[rVV10] alpha-stannous oxide (P4/nmm): V/N = 18.7 Å³ per atom; vs experiment: volume 17.48 Å³/atom (diffraction)
[MACE-MPA-0 (machine-learned potential)] rock-salt sodium fluoride, biaxially strained by +2% in the (001) plane: V/N = 13.7 Å³ per atom; vs experiment: unstrained NaF (Fm-3m): volume 12.49 Å³/atom (341 K, diffraction)
[rigid-ion Morse (force field)] SnTiSr2O6 (I4/m), biaxially strained by -1.2% in the (001) plane: V/N = 12.6 Å³ per atom
[PET-OMat-S (machine-learned potential)] ZnPbS2 (R3m): V/N = 27.1 Å³ per atom
[DFT-LDA] body-centered cubic nickel: V/N = 10.1 Å³ per atom; vs experiment: Ni (Fm-3m): volume 10.94 Å³/atom (diffraction)
[Stillinger-Weber (force field)] Hg2CdTe3 (Imm2): V/N = 33.8 Å³ per atom
[r2SCAN+D3(BJ)] GeC (P63/mmc): V/N = 17.8 Å³ per atom
[SevenNet-l3i5 (machine-learned potential)] ZnMgO2 (P3m1), at 6 GPa: V/N = 11.8 Å³ per atom
[SevenNet-l3i5 (machine-learned potential)] Ni11PdFe2Mn2 (Amm2), biaxially strained by -1% in the (100) plane: V/N = 11.4 Å³ per atom
[PET-OMat-S (machine-learned potential)] AlGaInAs3 (P63mc): V/N = 25.6 Å³ per atom
[PET-OMAD-S (machine-learned potential)] WHfO4 (Cmmm), biaxially strained by -1.5% in the (001) plane: V/N = 11.7 Å³ per atom
[PET-MAD-S 1.6 (machine-learned potential)] Zn2SeTe (P3m1), -1.5% biaxial strain in the (11-20) plane: V/N = 25.2 Å³ per atom
[GGA-PBE] Ga3PAs2 (P3m1): V/N = 22.7 Å³ per atom
[r²SCAN] BaAl2ZrO6 (P4/mmm): V/N = 10.5 Å³ per atom
[GGA-PBE] CuLuNBr (P3m1): V/N = 19.0 Å³ per atom
[PET-MAD-S 1.6 (machine-learned potential)] Bi2Sr4PN (Amm2): V/N = 30.9 Å³ per atom
[Stillinger-Weber (force field)] Cd4S3Se (Amm2), uniaxially strained by -1.5% along [010]: V/N = 25.3 Å³ per atom
[r²SCAN] SnSiO4 (Cmmm), -1% biaxial strain in the (001) plane: V/N = 9.7 Å³ per atom
[CHGNet 0.3.0 (machine-learned potential)] scandium tantalate (P-4m2), at 2 GPa: V/N = 10.7 Å³ per atom
[GGA-PBE] rhombohedral perovskite AlBiO3: V/N = 11.5 Å³ per atom
[GGA-PBE] GeSi2O6 (C222): V/N = 15.1 Å³ per atom
[r²SCAN] ZnSnCdO3 (Pmm2): V/N = 17.4 Å³ per atom
[GGA-PBEsol] Cu3SnO4 (P3m1): V/N = 12.5 Å³ per atom
[GGA-PBE] Pb2Pt3TeS (R3m), uniaxially strained by -1% along [0001]: V/N = 23.9 Å³ per atom